Simulation summary

1. BiKMg2RbSb (space group No. 25): PBEsol ΔE vs. Imm2 order -0.427 meV atom⁻¹
2. Be2NaP3Zn2 (space group No. 166), R-3m configuration, 100% heteroatomic pairs: LDA (remark: doubtful: it includes the strain energy of another functional's geometry) total energy with respect to the R-3m configuration with 67% unlike-atom pairs -16.77 meV atom⁻¹
3. C4Sn3 (space group No. 12): rMS-RPBEl density of states within about 0.4 eV of the Fermi energy 0.074 states/eV per atom
4. Ti4NbCu3 (space group P4/mmm): MACE-MPA-0 (machine-learned potential) (remark: doubtful: it relaxed to a cell whose proportions differ from the given one's by over 8%) single-crystal elastic constant C44 55.52 GPa, ν (Hill average) 0.401
5. NOSb (space group No. 24), uniaxially strained by -1.5% along [001]: MS2 CBM effective mass 0.47 mₑ
6. In3Rh4Sc (space group No. 166): HSE06 computed bandgap energy 0.00 eV
7. CdRu3Ta8 (space group No. 123): MACE-MPA-0 (machine-learned potential) shear modulus (VRH average) 53.58 GPa, VRH-averaged elastic modulus E 148.0 GPa, single-crystal elastic constant C11 275.9 GPa, single-crystal elastic constant C12 185.7 GPa, single-crystal elastic constant C13 182.7 GPa, single-crystal elastic constant C33 230.1 GPa
8. rhombohedral lithium niobate (space group No. 161): PET-MAD-S 1.6 (machine-learned potential) volume per atom 10.5 A^3/atom [expt.: volume 10.62 Å³/atom (293 K, diffraction)]